With DFT-r2SCAN, we obtain for BiTaO2F4 (Pnma) a ΔE<sub>f</sub> of -2.87 eV/atom.
With DFT-r2SCAN, we obtain for RbKLa<sub>2</sub>Ti<sub>4</sub>O<sub>12</sub> (Amm2) a ΔE<sub>f</sub> of -3.33 eV/atom.
With DFT-r2SCAN, we obtain for Cs2Mo2O7 (C2/c) a ΔE<sub>f</sub> of -2.24 eV/atom. Experiment gives Cs2Mo2O7 (alpha, monoclinic, P21/c) a formation enthalpy of -2302 kJ/mol (powder, 298.15 K, solution calorimetry).
Calculations on Ca<sub>3</sub>Pd<sub>2</sub>H<sub>7</sub> (I4/mmm) with DFT-PBEsol yield a ΔE<sub>f</sub> of -0.61 eV/atom.
With DFT-r2SCAN, we obtain for KLiO (Cmce) a ΔE<sub>f</sub> of -1.37 eV/atom.
With DFT-r2SCAN, we obtain for Rb<sub>2</sub>SbClF<sub>4</sub> (Cmcm) a ΔE<sub>f</sub> of -2.55 eV/atom.
With r²SCAN+rVV10, we obtain for NaCuTe<sub>2</sub> (I-4m2) a ΔE<sub>f</sub> of -0.37 eV/atom.
With DFT-r2SCAN, we obtain for antiperovskite La<sub>3</sub>SnC a ΔE<sub>f</sub> of -0.60 eV/atom.